First-principles data

Au2CuSn3 (space group Cm)
functional: r²SCAN
lattice parameter along the a axis: 13.11 Å
unit cell dimension b: 4.314 Å
cell parameter along the c axis: 9.154 Å
mass per unit volume: 10.44 g/cc
mean NN distance: 2.698 Å
lattice angle β of the conventional cell: 91.50 degrees

InFe3O6 (space group R3)
functional: GGA-PBEsol
lattice parameter along the a axis: 5.135 Å
cell parameter along the c axis: 13.83 Å
mass per unit volume: 5.968 g/cc
mean NN distance: 1.950 Å
minimum first-shell distance around Fe: 1.927 Å
longest Fe–X distance (X = first-shell neighbor): 2.132 Å

Sc2AsPO8 (space group I-4m2)
functional: B3LYP
computed direct band gap: 6.535 eV

Ti4H5 (space group P-42m)
functional: GGA-PBE
mean atomic volume: 9.1 A^3/atom

NaHSeO4 (space group P2_1/c)
functional: LAK
remark: doubtful
hole conductivity effective mass (directional harmonic mean): 6.352 m_e

ordered W0.5Mo0.5S2 (space group C2/m), at 1.5 GPa
functional: PBE+D3(BJ)
longest W–X distance (X = first-shell neighbor): 2.400 Å
volume change: -2.611 %

AlGa2P3 (space group I-4m2)
functional: HSE06@PBE
computed electronic band gap: 2.27 eV

SnSi2C3 (space group Imm2)
functional: PET-MAD-S 1.6 (machine-learned potential)
lowest zone-center optical phonon frequency (negative if imaginary): 198.8 cm⁻¹

zinc-blende HgSe (space group F-43m), +3% biaxial strain in the (001) plane
functional: GGA-PBE
remark: without LO-TO splitting
highest-frequency Γ mode without LO–TO splitting: 113 cm⁻¹
observed: unstrained HgSe (F-43m): highest zone-centre phonon = 133 cm⁻¹ (90 K, Raman scattering)

TaNbCN (space group P3m1), -2.4% uniaxial strain along [0001]
functional: r²SCAN
lattice parameter along the a axis: 3.011 Å
cell parameter along the c axis: 5.594 Å
mass per unit volume: 11.34 g/cc
mean NN distance: 2.224 Å
minimum first-shell distance around N: 2.235 Å
longest N–X distance (X = first-shell neighbor): 2.246 Å

Ti2Cr2AlN3 (space group P6_3mc), -3% biaxial strain in the (0001) plane
functional: GGA-PBE
remark: doubtful: a reported test of magnetic order or of stability may not show what is said of it
degree of spin polarisation around EF: 30.60 %
maximum spin magnetic moment on a single atom: 2.257 μ_B

Pb2RuO4 (space group I4/mmm)
functional: r²SCAN
electronic density of states near the Fermi level (within about 0.2 eV): 0.526 states/eV per atom